When Hf2RuPt (space group Pmmm) is calculated with OFR2 (remark: doubtful: it includes the strain energy of another functional's geometry), the ΔEf is -0.83 eV per atom.
We ran RPA@r²SCAN on ilmenite-type nickel(II) titanate (remark: not the ground state) and found that its ΔEf is -2.38 eV per atom. When NiTiO3 (R-3) is measured, the formation enthalpy is -2.492 eV/atom (298 K, Kubaschewski's thermochemical tables).
We ran TM on Ti2NiF9 (space group P-3m1) (remark: doubtful: it includes the strain energy of another functional's geometry) and found that its ΔEf is -3.02 eV per atom.
We ran BLYP on VMoNi8 (space group P4/m) (remark: doubtful: it includes the strain energy of another functional's geometry) and found that its ΔEf is -0.10 eV per atom.
When MgCaSrPAs (space group Cmc2_1, no. 36) is calculated with DFT-HSE06, the ΔEf is -1.20 eV per atom.
When BaCa5O6 (barium calcium oxide) (space group C2/m, no. 12) is calculated with DFT-HSE06, the ΔEf is -2.90 eV per atom.
We ran PET-OMat-S (machine-learned potential) on DyCu2Pb2 intermetallic (space group I4/mmm, no. 139) and found that its ΔEf is -0.01 eV per atom.
We ran PET-MAD-S 1.6 (machine-learned potential) on Ti2TaCu6 intermetallic (space group P6/mmm, no. 191) and found that its ΔEf is -0.05 eV per atom.
We ran DFT-HSE06 on W4PtGaS8 (tungsten platinum gallium sulfide) (space group F-43m, no. 216) and found that its ΔEf is -0.54 eV per atom.
We ran DFT (LDA) on YNi3B2 (yttrium nickel boride) (space group P6/mmm, no. 191) (remark: doubtful: it includes the strain energy of another functional's geometry) and found that its ΔEf is -0.51 eV per atom.
We ran optB88-vdW on HfTiNi (space group Pnma) (remark: doubtful: it includes the strain energy of another functional's geometry) and found that its ΔEf is -0.35 eV per atom.
When RbAgC2 (space group P42/mmc) is calculated with DFT-HSE06, the ΔEf is 0.35 eV per atom.
When AgCd2InSe4 (silver cadmium indium selenide) (space group Cm, no. 8) is calculated with SOGGA, the ΔEf is -0.41 eV per atom.
We ran DFT-r2SCAN on Ag2CdGeS4 (space group I-42m) and found that its ΔEf is -0.44 eV per atom.
When Ti2GaN (titanium gallium nitride) (space group R-3m, no. 166) is calculated with N12, the ΔEf is -1.19 eV per atom.
We ran DFT-r2SCAN on TiTa2Mo (space group Fm-3m) and found that its ΔEf is -0.04 eV per atom.
We ran SevenNet-0 (machine-learned potential) on K2AlF6 (potassium aluminum fluoride) (space group P-3m1, no. 164) and found that its ΔEf is -2.86 eV per atom.
We ran AM05 on Al3InSbAs3 (space group P3m1, no. 156) and found that its ΔEf is -0.27 eV per atom.
When RuCu4Ag4 intermetallic (space group I4/mmm, no. 139) is calculated with r²SCAN+rVV10 (remark: doubtful: it includes the strain energy of another functional's geometry), the ΔEf is 0.30 eV per atom.
We ran DFT-r2SCAN on Nb2WSi3C6 (space group P3m1) and found that its ΔEf is 0.05 eV per atom.
We ran DFT (LDA) on RbIrF6 (rubidium hexafluoroiridate(V)) (space group R-3m, no. 166) (remark: doubtful: it includes the strain energy of another functional's geometry) and found that its ΔEf is -2.07 eV per atom.
When Zn2SnO4 (zinc orthostannate) (space group C2/m, no. 12) is calculated with DFT-r2SCAN, the ΔEf is -1.73 eV per atom.
We ran DFT-r2SCAN on CdSr2MoO5 (cadmium strontium molybdenum oxide) (space group Immm, no. 71) and found that its ΔEf is -2.32 eV per atom.
We ran DFT-PBEsol on VIr2 (space group Cmcm) and found that its ΔEf is -0.43 eV per atom.